DFT results

Ga2O3 (space group Pbcn, orthorhombic), -0.5% (010) biaxial strain
functional: MACE-MPA-0 (machine-learned potential)
atomic volume: 9.7 A^3/atom
experimental value: unstrained Ga2O3 (C2/m): volume 10.44 Å³/atom (273 K, diffraction)

Ag2In2SbSn (space group P-4m2, tetragonal)
functional: PBEsol
second-order elastic constant C33: 77.85 GPa
second-order elastic constant C44: 2.34 GPa
free-carrier plasma energy averaged over all directions: 6.492 eV
bare in-plane plasma frequency ωp,ab: 6.494 eV
ωp ∥ c: 6.490 eV
⟨ρλ⟩ (orientational average): 12.44 10⁻¹⁶ Ω m²

Nb7Cu (space group P4/mmm), on the lattice of Nb7Au
functional: HSE06
lowest optical phonon frequency at Γ (imaginary shown as negative): 75.13 cm^-1

Y2GaP (space group C2/m)
functional: r2SCAN
atomic volume: 24.4 A^3/atom